DFT-PBEsol run on ScVGe4 (F222, No. 22), (110)-oriented surface, 4.3 Å film finished: average DOS within approximately ±0.2 eV of the Fermi level = 0.633 states/eV per atom
HSE06@PBE run on ordered Ga0.75Al0.25N (P3m1, No. 156), (11-20)-oriented surface, 6.4 Å film finished: theoretical energy band gap = 3.16 eV [experiment: Ga0.75Al0.25N (alloy, P63mc): band gap = 3.95 eV (film, 106 nm, 300 K, spectroscopic ellipsometry)]
DFT (LDA) run on ordered Hf0.5Zr0.5O2 (P21/m, No. 11), (010)-oriented surface, 7.1 Å film finished: theoretical minimum direct band gap = 3.470 eV
PW91 run on Al2InGa3Sb6 (P31m), (10-10) surface, 6.6 Å film finished: ionization potential = 4.85 eV
DFT-PBEsol run on PtNiCu2 (Cm, No. 8), (010)-oriented surface, 6.6 Å film finished: E_vac − E_F = 4.76 eV
optB88-vdW run on ordered SnS0.25Se1.75 (P3m1, No. 156) finished: theoretical largest spacing between adjacent energy levels near the Fermi level = 0.403 eV, theoretical E_LUMO − E_HOMO = 0.403 eV
DFT (LDA) run on HfCl4 (hafnium tetrachloride) (P2/c, No. 13) finished: theoretical energy band gap = 3.84 eV
DFT-PBE run on NbMoCN (P3m1, No. 156), O substitutional on C, 25% O finished: average DOS within approximately ±0.4 eV of the Fermi level = 0.418 states/eV per atom
SevenNet-0+D3(BJ) (machine-learned potential) run on BiSbTe3 (R-3m) finished: ΔE_f = -0.20 eV per atom
PW91 run on Re3Ni (P63/mmc, No. 194) finished: average DOS within approximately ±0.2 eV of the Fermi level = 0.416 states/eV per atom
PBE+D3(BJ) run on NbMoSe4 (Pmma, No. 51), sheet, 1 layer finished: ΔE_f = -0.63 eV per atom
DFT-PBEsol run on MgO (magnesium oxide) (Fm-3m, No. 225), (001)-oriented surface, 12.6 Å film finished: electron affinity = 1.58 eV [experiment: MgO (Fm-3m): electron affinity = 1.2 eV]
DFT-PBE run on β-Si3N4 (P63/m), neutral N vacancy (site 1 of 2), 28-atom cell finished: total spin magnetic moment of the cell = 1 μ_B, largest atomic spin magnetic moment = 0.051 μ_B
PET-OMat-S (machine-learned potential) run on Ta2Nb3CN4 (I4/mmm, No. 139) (remark: without LO-TO splitting) finished: top zone-centre optical mode = 680 1/cm
DFT-r2SCAN run on WRuN (P4/nmm, No. 129), (100)-oriented surface, 5.6 Å film finished: surface energy γ = 2.40 J/m2
MACE-MPA-0 (machine-learned potential) run on O3-potassium chromium disulfide finished: ΔE_f = -0.94 eV per atom
DFT-PBE run on ordered Mg0.5Cd0.25Zn0.25O (R3m, No. 160), (11-20)-oriented surface, 7.8 Å film finished: surface energy γ = 1.27 J/m2
DFT-r2SCAN run on HfTa2Si6 (C222), neutral Ta vacancy, 36-atom cell, from the pure elements finished: ΔE_f = 4.28 eV
SCAN run on Mg2AsI (P3m1, No. 156), (11-20)-oriented surface, 8.2 Å film finished: ionization potential = 5.07 eV
revPBE run on hcp Ag (P63/mmc), (10-10) surface, 9.9 Å film (remark: doubtful: it includes the strain energy of another functional's geometry) finished: surface energy γ = 0.60 J/m2 [experiment: Ag (Fm-3m): mean surface energy = 1.14 J/m²]
DFT (LDA) run on BaFe2S4 (I4/m, No. 87), (100)-oriented surface, 3.6 Å film (remark: doubtful) finished: E_vac − E_F = 4.51 eV
DFT-PBE run on monoclinic GaAlO3 (C2/m, No. 12), (001)-oriented surface, 16.7 Å film finished: ionization potential = 6.63 eV
DFT (LDA) run on HfZr2Se6 (C2/m, No. 12), sheet, 1 layer finished: electron affinity = 5.41 eV
DFT-PBE run on face-centered cubic gold finished: bulk modulus = 140 GPa [experiment: bulk modulus = 167 GPa (fcc, commercial purity)]
DFT (LDA) run on TiB (Pnma) finished: volume = 10.2 Å³/atom [experiment: volume = 10.67 Å³/atom (diffraction)]
HSE06@PBE run on GaAl2N3 (Imm2, No. 44), (010)-oriented surface, 18.7 Å film finished: theoretical energy band gap = 3.70 eV [experiment: GaAl2N3 (alloy, P63mc): band gap = 4.87 eV (film, optical transmittance and reflectance)]
MACE-MPA-0+D3(BJ) (machine-learned potential) run on ordered InTe0.75S0.25 (Pm, No. 6) finished: polycrystalline shear modulus in the Voigt-Reuss-Hill approximation = 9.12 GPa, VRH Young's modulus = 23.28 GPa, largest normal-mode wavenumber at the simulation cell's Brillouin-zone center = 241.0 1/cm, Poisson's ratio from the Hill-averaged bulk and shear moduli = 0.276
HSEsol run on MgZn2S3 (P3m1), neutral S vacancy (next to 4 Zn), 24-atom cell finished: theoretical largest spacing between adjacent energy levels near the Fermi level = 2.244 eV, theoretical E_LUMO − E_HOMO = 2.244 eV
DFT-PBEsol run on TaGeSi (P3212, No. 153), Al substitutional on Si, 16.7% Al finished: lattice parameter along the a axis = 4.854 Å, unit cell dimension c = 6.693 Å, average of the 10 shortest interatomic distances from the doping site = 2.746 Å, per-atom volume change ΔV/V_0 = 0.808 %
PBE0@PBE run on α-cristobalite-like carbon dioxide (P41212, No. 92) finished: theoretical energy band gap = 9.84 eV
optB86b-vdW run on CoCuAl (F-43m, No. 216), (110)-oriented surface, 9.7 Å film finished: E_vac − E_F = 4.73 eV
DFT-r2SCAN run on CoRu15Ge8Si8 (P1, No. 1) (remark: doubtful: the moment doesn't fit the electron count, so bands are partly filled on this k-mesh) finished: largest atomic spin magnetic moment = 1.343 μ_B